DFT results

[GGA-PBEsol] α-N4Si3, -1.2% biaxial strain in the (0001) plane: cell length a = 7.678 Å, unit cell dimension c = 5.674 Å, theoretical density = 3.216 g/cm3, average nearest-neighbour interatomic distance = 1.724 Å, shortest Si–neighbor distance in the first coordination shell = 1.719 Å, longest center-to-vertex distance in the Si coordination polyhedron = 1.747 Å [observed: unstrained N4Si3 (P31c): a = 7.752, c = 5.619 Å; unstrained N4Si3 (α, P31c): density = 3.2 g/cm³ (ceramic, hot pressed)]
[GGA-PBEsol] cubic MgO (F-43m, #216): calculated E_g (direct) = 3.501 eV [observed: MgO (Fm-3m): band gap = 7.7 eV (approximate)]
[HSE06 hybrid DFT] CrO3 (Ama2), -1.5% uniaxial strain along [001] (remark: doubtful: the step to a band edge, which was taken from another method's bands, may not hold here): calculated E_g (direct) = 3.323 eV [observed: unstrained CrO3 (Ama2): optical gap = 2.0 eV (crystalline)]
[PBE+D3(BJ)] tetragonal ordered Al0.75In0.25 (I4/mmm, #139): lowest optical phonon frequency at Γ (imaginary shown as negative) = 127.8 cm^-1